NiAs-type SnPt, +1.5% (0001) biaxial strain / revTPSS / volume per atom: 20.3 Å³ per atom; vs experiment: unstrained SnPt (P63/mmc): volume 19.81 Å³/atom (diffraction)
GaYSe<sub>2</sub> in R-3m / DFT-PBEsol (remark: doubtful: the gap is so narrow that the bands may be crossed or inverted) / theoretical band gap: 0.09 eV